tetragonal PtIn₂ [I4/mcm, no. 140], with the lattice vectors of PtTl₂
functional: DFT-LDA
remark: doubtful
density of states within about 0.2 eV of the Fermi level: 0.356 states/eV per atom

hexagonal SnWTe₄ [P6̄m2, no. 187], biaxially strained by +3% in the (0001) plane
functional: rev-vdW-DF2
density of states within about 0.2 eV of the Fermi level: 0.407 states/eV per atom
mean in-plane stress, positive in tension: 2.649 GPa

tetragonal Ca₂TiCrO₆ [P4/mmm, no. 123]
functional: HSE03
calculated band gap: 0.00 eV

Ti3W4 [Fmmm], +1.6% uniaxial strain along [001]
functional: GGA-PBE
longest distance from Ti to its first shell of neighbours: 3.401 Å
mean transverse strain: -0.491 %

8H-SiC, biaxially strained by +2% in the (0001) plane
functional: GGA-PBE
calculated smallest direct gap: 2.856 eV
measured: unstrained SiC (3C, F-43m): smallest direct gap = 5.8 eV (X5v-X1c critical point transition, assigned with band calculation, reflectivity)

hexagonal GaSb [P6₃/mmc, no. 194]
functional: GGA-PBE
density of states within about 0.2 eV of the Fermi level: 0.581 states/eV per atom
energy relative to the wurtzite structure: 212.9 meV/atom

In3Al2As4P [R3m]
functional: MACE-MPA-0 (machine-learned potential)
energy of formation: -0.32 eV/atom

trigonal ordered ZrS₀.₄Se₁.₆ [P3̄m1, no. 164]
functional: PBE+D3(BJ)
remark: doubtful: the gap is so narrow that the bands may be crossed or inverted
calculated smallest direct gap: 0.858 eV

orthorhombic ordered Hf₀.₂₅Ti₀.₂₅Zr₀.₅O₂ [C222, no. 21]
functional: GGA-PBE
energy of formation: -3.34 eV/atom

γ-CuI [F4̄3m, no. 216], biaxially strained by -2.25% in the (111) plane
functional: GGA-PBEsol
volume: 25.6 Å³/atom
measured: unstrained CuI (F-43m): volume = 29.08 Å³/atom (diffraction)

Heusler TiCo2Sn [Fm-3m], at 4.5 GPa
functional: GGA-PBEsol
mean Fermi velocity: 2.900 10⁵ m/s
largest spin moment on one atom: 1.007 μB
measured: TiCo2Sn (Fm-3m) at ambient pressure: ordered moment = 1.03 μB (for Co, Moment per Co)

γ-Si3N4 [Fd-3m]
functional: PBE+D3
calculated smallest direct gap: 3.310 eV
measured: band gap = 4.85 eV (powder, soft X-ray emission and absorption)

orthorhombic CaCO₃ [Pnma, no. 62]
functional: GGA-PBE
lattice constant a: 6.668 Å
lattice constant b: 8.522 Å
lattice constant c: 4.543 Å
density: 2.575 g/cm³
mean distance to the nearest neighbour: 1.515 Å
measured: a = 7.158, b = 8.476, c = 4.129 Å (diffraction, on the paper's own axes), density = 2.95 g/cm³ (aragonite)

CsCl-type SbIn [Pm-3m]
functional: GGA-PBE
density of states within about 0.2 eV of the Fermi level: 0.592 states/eV per atom
mean Fermi velocity: 11.43 10⁵ m/s
Drude plasma energy (mean over directions): 9.262 eV
resistivity times mean free path, ρλ (mean over directions): 7.197 10⁻¹⁶ Ω m²

rhombohedral In₂O₃ [R3̄, no. 148]
functional: RPBE+D3
energy of formation: -1.45 eV/atom
measured: In2O3 (Ia-3): formation enthalpy = -930.9 kJ/mol (298 K)

tetragonal ordered Al₀.₂₅In₀.₅Ga₀.₂₅As [P4̄2m, no. 111], under uniaxial strain of -0.8% in the [001] direction
functional: GGA-PBEsol
remark: without LO-TO splitting
top optical phonon: 336 cm-1

brucite-type H₂CdO₂, under biaxial strain of +1% in the (0001) plane, other dimensions fixed
functional: HSE06@PBE
calculated band gap: 3.26 eV
measured: H2CdO2 (P-3m1): band gap = 4.45 eV (nanostructure, 40 nm, optical absorption)

orthorhombic SrPdGa₃ [Cmcm, no. 63], +3% uniaxial deformation along [100], cell otherwise fixed
functional: GGA-PBEsol
density of states within about 0.2 eV of the Fermi level: 0.311 states/eV per atom
energy relative to the unstrained cell: 6.171 meV/atom
uniaxial stress, positive in tension: 3.159 GPa

monoclinic ordered Zr₀.₅Ti₀.₅N [C2/m, no. 12]
functional: r²SCAN
density of states within about 0.4 eV of the Fermi level: 0.384 states/eV per atom

TiF₃, ultrathin sheet, ε_biax = -2% in plane
functional: GGA-PBEsol
remark: doubtful: two programs disagree under PBEsol
density of states within about 0.2 eV of the Fermi level: 0.991 states/eV per atom

trigonal NiIrCo [P3m1, no. 156], +1.5% [0001]/[112̄0] shear strain
functional: GGA-PBE
remark: doubtful
net moment: 0.00 μB/atom

AgAlSeS [I212121]
functional: GGA-PBE
elastic Debye temperature: 241.9 K

orthorhombic IrNi₂Au [Pmmm, no. 47]
functional: MS2
calculated band gap: 0.00 eV

tetragonal ordered Cd₀.₅Zn₀.₅S [P4̄m2, no. 115]
functional: PET-OMat-S (machine-learned potential)
volume: 23.0 Å³/atom